Calculated properties

Within r2SCAN meta-GGA, YLiRb<sub>2</sub>F<sub>6</sub> in Fm-3m, #225 is found to have a theoretical band gap of 8.10 eV. Within Boltzmann equation in PET-OMat, on a structure that the potential relaxed and DFT didn't, HfSmN<sub>2</sub>Br in P3m1, #156 (temperature: 300) is found to have a mean phonon thermal conductivity κ<sub>ph</sub> at 300 K from the Peierls-Boltzmann equation with a learned interatomic potential of 9.96 W/mK, a highest principal lattice thermal conductivity at 300 K from the Peierls–Boltzmann equation with a machine-learned force field of 14.52 W/mK, a Boltzmann-transport lattice thermal conductivity κ<sub>l</sub> along the poorest-conducting direction at 300 K from a machine-learned force field of 0.83 W/mK, a ratio of κ<sub>L</sub> along the most conductive direction to that along the least conductive at 300 K (Boltzmann transport, ML interatomic potential) of 17.57, a mean phonon thermal conductivity κ<sub>ph</sub> at 300 K for isotopically pure material (Boltzmann transport, machine-learned force field) of 10.20 W/mK and an avg. phonon linewidth/frequency (300 K, BTE, ML potential) of 1.0 %. Within HSE06 hybrid DFT, CsOH in Cmc2<sub>1</sub>, #36 is found to have a theoretical smallest valence-to-conduction band separation at the same k-point of 5.43 eV. CuGaCl4 in P-42c was studied in r²SCAN+D4, where its enthalpy of formation equals -1.14 eV atom⁻¹. KAs<sub>4</sub>O<sub>6</sub>I in P6/mmm, #191 was studied in r²SCAN+rVV10, where its static dielectric constant κ equals 10.1. Bi<sub>2</sub>TeI in R-3m, #166 was studied in optB86b-vdW, where its density equals 7.41 g/cm3, its energy above the lowest-energy combination of other phases equals 23 meV/atom and its N(E<sub>F</sub>) equals 0.02 per eV per atom. Within r2SCAN meta-GGA, Heusler AlHfNi<sub>2</sub> is found to have an enthalpy of formation of -0.64 eV atom⁻¹. In the lab, it shows a formation enthalpy of -232.8 kJ/mol (high-temperature direct synthesis calorimetry). Within PBEsol, Reuss's bound at 300 K, NiThSi<sub>2</sub> in Cmcm, #63 is found to have a PBEsol Reuss bulk modulus K<sub>R</sub> at 300 K of 142 GPa. Within r2SCAN meta-GGA, CsNb2HO5 in P41212 (no spin) is found to have a volume per atom of 15.8 Å³ per atom. Within r²SCAN+U, sodium hexafluorocobaltate(III) in P2_1/c, no. 14 (remark: the magnetic order is undecided) is found to have a maximum local magnetic moment of 3.16 μB, a magnetization of 0.00 T and a lowest energy among non-FM spin configurations, referenced to FM of 0.0 meV per magnetic atom. La2GeI2 in R-3m was studied in r²SCAN+D4, where its minimum principal component of κ<sub>ph</sub>(300 K) from the BTE at the r²SCAN level equals 0.62 W/mK, its coherence fraction κ<sub>C</sub>/(κ<sub>P</sub> + κ<sub>C</sub>) at 300 K from r2SCAN BTE calculations equals 2 %, its average frequency-normalised phonon broadening at 300 K from r2SCAN including dispersion interactions equals 1.2 %, its κ<sub>L</sub>,max/κ<sub>L</sub>,min (r2SCAN+vdW, 300 K) equals 7.5, its Λ<sub>50</sub> at 300 K (phonon BTE, r2SCAN) equals 39.3 nm and its isotopically pure average lattice thermal conductivity at 300 K (r2SCAN, BTE) equals 3.32 W/mK. Within r²SCAN+D4, H<sub>3</sub>F<sub>6</sub>N in P2<sub>1</sub>, #4 is found to have a density of 1.96 g/cm3 and an energy above the lowest-energy combination of other phases of 6 meV/atom.